{"formula": "HCoOCl", "sg": "P6_3mc, hexagonal", "case": "ferromagnetic alignment", "xc": "AM05", "average volume per atom [Å³ per atom]": 12}
{"formula": "TiCo5Al4", "sg": "P4/mmm, tetragonal", "xc": "SevenNet-l3i5 (machine-learned potential)", "average volume per atom [Å³ per atom]": 12}
{"formula": "Hg2PoTe", "sg": "P4/mmm, tetragonal", "case": "uniaxial [110] strain of +2%", "xc": "HSE06", "average volume per atom [Å³ per atom]": 30}
{"formula": "In2BiSe", "sg": "R-3m, rhombohedral", "xc": "r2SCAN+D4", "average volume per atom [Å³ per atom]": 28}
{"formula": "ordered Ge0.625Si0.375", "sg": "P-4m2, tetragonal", "xc": "r2SCAN", "average volume per atom [Å³ per atom]": 22}
{"formula": "ordered Y3Ru2Zn0.5Cd0.5", "sg": "P4/mmm, tetragonal", "case": "at p = 3 GPa", "xc": "PET-MAD-S 1.6 (machine-learned potential)", "average volume per atom [Å³ per atom]": 20}
{"formula": "SrCuSb", "sg": "P4/nmm, tetragonal", "xc": "PBEsol", "average volume per atom [Å³ per atom]": 25}
{"formula": "InN", "sg": "R3m, rhombohedral", "xc": "r2SCAN", "average volume per atom [Å³ per atom]": 16, "measured": "InN (P63mc): volume 15.39 Å³/atom (diffraction)"}